Mo2IrAg2Pt3 (Pmm2) by r2SCAN meta-GGA -> calculated VBM–CBM gap 0.0 eV
C5H3ClN2O2 (P1), at p = 8 GPa by HSE06+D3(BJ) -> calculated VBM–CBM gap 3.2 eV
Mn2Ru2PtNi3 (C2/m), in the Mn2Fe2PtNi3 lattice by HSE06 hybrid DFT -> calculated VBM–CBM gap 0.0 eV
Nb2Co4AlGa (I-4m2) by r2SCAN meta-GGA -> calculated VBM–CBM gap 0.0 eV
Nb4Co3Ni (Amm2) by HSE06 hybrid DFT -> calculated VBM–CBM gap 0.0 eV
Li2O (Pnma) by MN15 -> calculated VBM–CBM gap 9.3 eV; vs experiment: Li2O (Fm-3m): optical gap 6.6 eV (optical absorption)
C28Cl14O6 (P2_1/c) by HSE06+D3(BJ) -> calculated VBM–CBM gap 1.3 eV
Pt7Ni4 (P-1), biaxial ε∥ = -1%, (010) plane by PBEsol+DMFT -> calculated VBM–CBM gap 0.0 eV